Calculated properties

Experiment gives unstrained CaF2 (Fm-3m) a volume of 13.59 Å³/atom (diffraction). Within PBEsol, CaF2 in Fm-3m (-1% biaxial strain in the (111) plane) is found to have an atomic volume of 13.2 Å³ per atom. W₂CSi in P-6m2 was studied in PBEsol, where its elastic modulus C13 equals 207.0 GPa, its elastic modulus C33 equals 595.1 GPa, its elastic modulus C44 equals 238.4 GPa, its direction-averaged ωp equals 4.216 eV, its ab-plane unscreened plasma frequency equals 3.652 eV and its c-axis Drude plasma frequency equals 5.164 eV. MgZnO₂ in P-6m2 (biaxial ε∥ = +1%, (0001) plane) was studied in PBEsol, where its lowest optical phonon frequency at Γ (imaginary shown as negative) equals 196.7 cm^-1, its average κL at room temperature equals 27.80 W/mK, its κ_lat ⊥ c at room temperature equals 22.39 W/mK, its c-axis lattice thermal conductivity at room temperature equals 38.62 W/mK and its directionally averaged lattice thermal conductivity at room temperature without isotope scattering equals 28.66 W/mK. Within PBEsol, Heusler TiCu₂Al (under 8 GPa pressure) is found to have an elastic modulus C44 of 126.8 GPa, a Poisson's ratio (Voigt–Reuss–Hill average) of 0.321, a longitudinal wave speed cL in a polycrystal of 6.502 km s⁻¹, a shear sound speed (polycrystalline) of 3.338 km s⁻¹ and a θD from the mean sound velocity of 478.3 K. In experiments on unstrained CdS (P63mc), the bulk modulus is 64.3 GPa. Within PBEsol, zinc-blende cadmium sulphide in F-43m (biaxial ε∥ = -1%, (111) plane) is found to have a compression modulus of 64 GPa. Within AM05, ScAlN₂ in P3m1 (biaxial ε∥ = +2.4%, (0001) plane) is found to have an atomic volume of 12.3 Å³ per atom. Experimentally, ZrO2 (tetragonal, P42/nmc) has a smallest direct gap of 5.87 eV (film, nanostructure, 5 nm layers in Al2O3 nanolaminate, Al2O3 absorption subtracted, optical transmission and reflection). t-zirconium dioxide (under 5 GPa pressure) was studied in HSEsol, where its theoretical lowest direct bandgap equals 5.809 eV. Measurements on TiPt (Pm-3m) find a volume of 16.26 Å³/atom (diffraction). B19 TiPt in Pmma was studied in EAM (force field), where its atomic volume equals 16.2 Å³ per atom. Experiment gives SiO2 (quartz, P3121) a Debye temperature of 560 K (single crystal, low-temperature limit). Within PET-OMAD-S (machine-learned potential), beta-cristobalite silica in I-42d is found to have a θD from the mean sound velocity of 479.2 K. hcp rhenium ((0001)-plane biaxial strain: +2.4%, cell clamped out of plane) was studied in PET-MAD-S 1.6 (machine-learned potential) (remark: without LO-TO splitting), where its maximum zone-center phonon frequency (no LO-TO splitting) equals 112 cm^-1. β-sodium azide (+3% uniaxial deformation along [0001], cell otherwise fixed) was studied in HSE06@PBE, where its theoretical lowest direct bandgap equals 5.638 eV. When MoSSe (Janus 2H-type monolayer, P3m1) is measured, the highest zone-centre phonon is 441 cm⁻¹ (monolayer, 298 K, Raman). Within rev-vdW-DF2, bulk Janus 2H-MoSSe (biaxial ε∥ = +2%, (0001) plane) (remark: without LO-TO splitting) is found to have a maximum zone-center phonon frequency (no LO-TO splitting) of 421 cm^-1. orthorhombic PtSi in Pnma was studied in LDA, where its DOS within ~0.2 eV of EF equals 0.220 states/eV per atom. zinc silicon nitride (ZnSiN₂) in P3m1 (biaxial ε∥ = -1%, (0001) plane) was studied in PBEsol, where its atomic volume equals 10.3 Å³ per atom. In the lab, PtS (P42/mmc) at ambient pressure shows a volume of 18.36 Å³/atom (diffraction). platinum(II) sulfide (PtS) in P4₂/mmc (under 5 GPa pressure) was studied in TPSS, where its atomic volume equals 18.2 Å³ per atom. α-MoB2 in P6/mmm was studied in PBE (remark: without LO-TO splitting), where its maximum zone-center phonon frequency (no LO-TO splitting) equals 826 cm^-1. Within PBEsol, MgBeSe₂ in P3m1 is found to have an electron effective mass m* of 0.21 m_e. Experiment gives CaSi2 (3-layer polytype, R-3m) at ambient pressure a resistivity of 33.2 μΩ cm (polycrystal, 273 K). 3R-calcium disilicide (under 1 GPa pressure) was studied in r²SCAN (remark: doubtful), where its basal-plane resistivity due to electron-phonon scattering at room temperature equals 48.52 μΩ cm, its ρc (phonon-limited, 300 K) equals 32.45 μΩ cm, its λe-ph equals 0.155 and its electron mean free path λ (300 K) equals 15.31 nm. Within PBEsol, KSe₃Br in R3m (remark: doubtful) is found to have an average high-frequency dielectric constant of 5.651 and a directionally averaged long-wavelength refractive index of 2.377. As measured, unstrained TaCo3 (Pm-3m) has a volume of 12.36 Å³/atom (diffraction). L12 TaCo₃ (ε_[001] = -1%, uniaxial) was studied in PET-OMat-S (machine-learned potential), where its atomic volume equals 12.0 Å³ per atom. Within PBEsol, Sc₃GaN₄ in I4/mmm is found to have a mass density of 4.988 g/cm³, an avg. NN distance rNN of 2.197 Å, an a of 4.440 Å, a cell parameter along the c axis of 8.803 Å and an average distance from the Ga site to its 6 nearest neighbors of 2.208 Å. In experiments on unstrained MgO (Fm-3m), the band gap is 7.8 eV. Within HSE06@PBE, rock-salt magnesium oxide (strained +4.5% in shear between [001] and [110]) is found to have a theoretical lowest direct bandgap of 6.284 eV. Within LDA (VWN), ScYAlN₃ in P3m1 (remark: doubtful: the gap is so narrow that the bands may be inverted) is found to have an electron effective mass m* of 0.27 m_e. TiSiC₂ in P-4m2 (biaxial ε∥ = -2%, (110) plane) was studied in PBEsol, where its compression modulus equals 205 GPa.